Computed values

At the SevenNet-0 (machine-learned potential) level, zinc-blende InP in F4̄3m ((001) in-plane biaxial strain of -4.5%, no out-of-plane cell relaxation) shows a lowest Γ-point phonon frequency excluding acoustic modes (imaginary reported as negative) of 285.2 cm-1.
At the DFT (PBEsol) level, Re in P6₃/mmc ([0001] axis strained uniaxially by +2%) shows a V/N of 14.7 Å^3/atom.
According to MACE-MPA-0 (machine-learned potential), ordered Cd₀.₂₅Zn₀.₇₅ in Pmm2 ([010] axis strained uniaxially by +0.8%) has an E_strained − E_unstrained of 0.107 meV/atom and a tension-positive uniaxial stress of 0.238 GPa.
According to DFT (PBE), Zn₂As₂O₇ in C2/m has a harmonic mean of the directional hole effective masses of 1.681 m_e.
At the DFT (PBEsol) level, a two-dimensional (2D) nanosheet of ordered In₀.₇₅Ga₀.₂₅Se shows a cell parameter a of 7.862 Å, a cell length b of 13.62 Å, an average nearest-neighbour interatomic distance of 2.545 Å, an out-of-plane distance between the outermost atoms of 5.377 Å, a minimum first-shell distance around In of 2.619 Å and a d_max from In to its first coordination shell of 2.755 Å.
As measured, unstrained InSb (cubic, F-43m) has a band gap of 0.18 eV (300 K). According to r2SCAN meta-GGA, rock-salt InSb ((001) biaxial strain, ε = +0.5%) has a calculated bandgap of 0.00 eV.
According to SCAN, Sr2HfRuO6 in I4/m has a net magnetic moment μ of 0.00 μB/atom.
At the Buckingham (force field) level, TiO₂ in P3₂21 ((112̄0) biaxial strain, ε = +2.4%) shows an E_strained − E_unstrained of 4.836 meV/atom and a mean in-plane stress σ_∥ (positive = tensile) of 1.575 GPa.
At the AM05 level, CrMo₂N₃ in Cmc2₁ shows a calculated bandgap of 0.00 eV.
Experiment gives LaN (Fm-3m) a formation enthalpy of -316.9 kJ/mol (powder, 298 K, oxide melt solution calorimetry). According to DFT (PBE), B1 LaN has a ΔE_f of -1.32 eV atom⁻¹.
According to DFT (PBEsol), AlMo₂W in Ama2 ([001] axis strained uniaxially by +2.4%) has an electronic DOS in a window of about ±0.2 eV centered on the Fermi energy of 0.443 states/eV per atom, an E_strained − E_unstrained of 8.116 meV/atom and a tension-positive uniaxial stress of 7.161 GPa.
According to DFT-LDA, Ca₃GeS in Imma has a V/N of 27.1 Å^3/atom.
At the bond-order (force field) level, ordered CdSe₀.₅Te₀.₅ in P4̄m2 shows a θ_D from the mean sound velocity of 190.8 K.
At the PET-OMat-S+D3(BJ) (machine-learned potential) level, AlY₂Sc₂N₅ in R3m (P = 10 GPa) shows a V/N of 11.3 Å^3/atom.
At the HSE06@PBE level, a sheet of WSeTe (+1.5% uniaxial strain along a shortest lattice vector) shows a calculated bandgap of 1.89 eV.
At the PET-OMAD-S (machine-learned potential) level, ordered Mg₀.₂₅Zn₀.₇₅S₀.₅Te₀.₅ in P3m1 shows a V/N of 24.4 Å^3/atom.
At the DFT (PBEsol) level, HgCd₂Te₃ in I4̄m2 ((001) biaxial strain, ε = -2.4%) shows a V/N of 33.8 Å^3/atom.
According to DFT (PBEsol), CSi₂O₆ in C2 has a ΔE_f of -2.23 eV atom⁻¹.
According to DFT-LDA, CrInO₃ in R3c ((112̄0) in-plane biaxial strain of +2%, no out-of-plane cell relaxation) has a net magnetic moment μ of 0.60 μB/atom.
According to PBE+U, NiK₂F₅ in C2/m has a net magnetic moment μ of 0.00 μB/atom.
According to vdW-DF-C09, ZrAl₂PbO₆ in R32 (using the BaAl₂ZrO₆ cell parameters) has a calculated bandgap of 2.19 eV.
According to DFT (PBEsol), Al2AsSb in C222 (-3% uniaxial strain along [100]) has a d_max from Sb to its first coordination shell of 2.651 Å and an average lateral strain of 1.043 %.
According to rigid-ion Morse (force field), CoMgO₂ in Pmc2₁ (remark: not the ground state; without LO-TO splitting) has a highest Γ-point phonon frequency of 614 cm-1.
At the PET-OMat-S (machine-learned potential) level, Ti2TaNbRu4 in P4/mmm (+2% biaxial strain in the (001) plane) shows a V/N of 15.6 Å^3/atom.
According to revTPSS, gamma-ZrH has an electronic DOS in a window of about ±0.2 eV centered on the Fermi energy of 0.522 states/eV per atom and an average band velocity magnitude at E_F of 3.669 10⁵ m/s.
At the PET-OMat-S (machine-learned potential) level, AlGaNSb in R3m (remark: without LO-TO splitting) shows a highest Γ-point phonon frequency of 530 cm-1.
According to PBE+D3(BJ), AgKGeF₆ in F4̄3m has a V/N of 17.4 Å^3/atom.
At the PBEsol+SOC level, a two-dimensional (2D) nanosheet of WSSe (in-plane ε_xx = ε_yy = +3.2%) (remark: doubtful) shows an E_vac − E_VBM of 5.00 eV.
According to PET-MAD-S 1.6 (machine-learned potential), ordered Cd₀.₈Hg₀.₂Se in P3m1 has a V/N of 29.0 Å^3/atom.
According to PW91, perovskite-type RbNbO3 in Amm2 (-4.5% biaxial strain in the (001) plane, other dimensions held) has a calculated E_g^dir of 2.693 eV.
According to DFT (PBEsol), a two-dimensional (2D) nanosheet of ordered WS₀.₅Se₁.₅ (uniaxial ΔL/L_0 = -0.8% along the in-plane direction orthogonal to a shortest lattice vector) (remark: doubtful) has an E_vac − E_VBM of 5.42 eV.
At the DFT (PBE) level, Pt₅Nd in P6/mmm (uniaxial [0001] strain of +2%, laterally clamped) shows a net magnetic moment μ of 0.54 μB/atom.